DFT results

[HSE06 hybrid DFT] barium metastannate [R-3], at 5 GPa: volume change = -4.445 %
[HSE06+D3] C6H10N2O4 [Ibam], at 6 GPa: volume = 6.9 Å³ per atom; vs expt.: C6H10N2O4 (Ibam) at ambient pressure: volume = 8.17 Å³/atom (293 K, diffraction)